Computed values

* orthorhombic Cs6O2ClBr (Cmmm, no. 65): CAM-B3LYP theoretical lowest direct band-gap energy E_dir 4.667 eV
* NpCo2 (Fd-3m): DFT (PBEsol) E_f -0.01 eV atom⁻¹
* rhombohedral Ca4Ni4Si3Ge (R3, no. 146), ε_biax = +1.5% in the (0001) plane: r2SCAN meta-GGA strain perpendicular to the (0001) plane -1.232 %
* cubic CuIr7 (Fm-3m, no. 225), ε_biax = -1% in the (001) plane: HSE06 hybrid DFT mean atomic volume 13.7 Å³ per atom
* tetragonal NbFeBC (P4/nmm, no. 129): MACE-MPA-0 (machine-learned potential) E_f -0.26 eV atom⁻¹
* triclinic C5H9NO6S (P-1, no. 2), +1.5% [001] uniaxial strain: r2SCAN+D3(BJ) mean atomic volume 9.5 Å³ per atom [measured: unstrained C5H9NO6S (P-1): volume 10.08 Å³/atom (295 K, diffraction)]
* cubic Mn3Sn (Pm-3n, no. 223), cell parameters taken from V3Sn: WC total magnetic moment per atom 2.37 Bohr magnetons per atom
* monoclinic Sr2GeF8 (C2/m, no. 12): M08-HX theoretical lowest direct band-gap energy E_dir 10.86 eV
* TaNb2MoS8 (Pmm2): r2SCAN+D3(BJ) cell length a 3.292 angstrom, b 12.20 angstrom, c-axis lattice parameter 5.710 angstrom, D_calc 5.207 g/cm^3, average nearest-neighbor distance 2.443 angstrom, shortest center-to-vertex distance in the S coordination polyhedron 2.426 angstrom
* Pb2B2SiO7 (P-421m): SevenNet-0 (machine-learned potential) B_0 131 GPa
* trigonal Pd2AuTe6 (P-31m, no. 162), biaxially strained by +2.4% in the (0001) plane, cell otherwise fixed: DFT (PBEsol) electronic density of states near the Fermi level (within about 0.2 eV) 0.535 states/eV per atom, strain energy 15.12 meV per atom, average in-plane normal stress (+ tensile, − compressive) 3.917 GPa
* Co4NiAl5 (P4/mmm): vdW-DF-C09 mean atomic volume 11.5 Å³ per atom
* monoclinic FeNiSe4 (P2_1/c, no. 14): WC electronic density of states near the Fermi level (within about 0.4 eV) 0.655 states/eV per atom, DOS spin polarization near E_F 0.16 %, max. atomic spin moment m_s 0.086 μB
* C40 chromium disilicide (P6_222, no. 180), +0.5% [0001] uniaxial strain: DFT (PBEsol) strain energy 0.327 meV per atom, stress along the uniaxial loading direction (positive for tension) 1.897 GPa
* K2NiCl4 (I4/mmm): DFT (PBEsol) electronic density of states near the Fermi level (within about 0.2 eV) 0.263 states/eV per atom, DOS spin polarization near E_F 18.00 %, max. atomic spin moment m_s 0.395 μB
* YRu3B2 (P6/mmm), on the lattice of URu3B2: DFT (PBEsol) average nearest-neighbor distance 2.284 angstrom, mean Y-site bond distance (CN = 20) 3.094 angstrom
* rhombohedral Mg2CoZn3 (R-3m, no. 166): DFT (PBEsol) E_f -0.16 eV atom⁻¹
* rhombohedral AlGa4NP4 (R3m, no. 160): PET-OMAD-S (machine-learned potential) (remark: without LO-TO splitting) ω_max(Γ) 577 cm-1
* Ti2Fe2In (P4/mbm): AM05 electronic density of states near the Fermi level (within about 0.2 eV) 0.898 states/eV per atom, DOS spin polarization near E_F -18.52 %, max. atomic spin moment m_s 1.484 μB
* rhombohedral Zn2HfSiO6 (R3, no. 146): SevenNet-0 (machine-learned potential) E_f -2.33 eV atom⁻¹
* monoclinic Ru2Pt2PdMn2Ni (C2/m, no. 12): r2SCAN+rVV10 (remark: doubtful) E_f -0.14 eV atom⁻¹
* hexagonal MgLu2B6 (P6/mmm, no. 191), P6/mmm-type order, 67% pairs of dissimilar atoms: MACE-MPA-0 (machine-learned potential) mean atomic volume 10.5 Å³ per atom
* Ga5PAs2Sb2 (I-4m2): DFT (PBEsol) polycrystalline shear modulus in the Voigt-Reuss-Hill approximation 37.78 GPa, Hill-averaged Young's modulus 94.42 GPa, C11 119.9 GPa, C12 23.84 GPa, C13 44.78 GPa, C33 98.63 GPa
* tetragonal lead scandium tantalate (P4/mmm, no. 123): r2SCAN meta-GGA mean atomic volume 13.5 Å³ per atom
* rhombohedral Ga7Bi3As2Sb2 (R3m, no. 160): PET-MAD-S 1.6 (machine-learned potential) frequency of the lowest Γ-point optical mode (negative values denote imaginary frequencies) 23.92 cm-1
* In7Sn5 (Pmm2): r2SCAN+SOC (remark: doubtful) electronic density of states near the Fermi level (within about 0.4 eV) 0.424 states/eV per atom
* orthorhombic Ru6Pt6CuNi3 (Fmm2, no. 42): DFT (PBEsol) mean atomic volume 13.4 Å³ per atom
* rhombohedral Al6BP7 (R3m, no. 160): r2SCAN meta-GGA cell length a 3.786 angstrom, c-axis lattice parameter 65.30 angstrom, D_calc 2.394 g/cm^3, average nearest-neighbor distance 2.282 angstrom
* triclinic C10H14O4Pt (P-1, no. 2): HSE06 hybrid DFT theoretical E_gap 3.55 eV
* cubic V3Zn (Pm-3m, no. 221), FM ordering: DFT (PBEsol) mean atomic volume 13.1 Å³ per atom
* orthorhombic Rb2TaNbO6 (Imm2, no. 44), sheared by +1.12% between the [010] and [100] axes: DFT (PBEsol) effective mass of electrons 0.48 m_e
* orthorhombic CrPt (Pmma, no. 51), ε_biax = -3% in the (001) plane: MS2 total magnetic moment per atom 0.00 Bohr magnetons per atom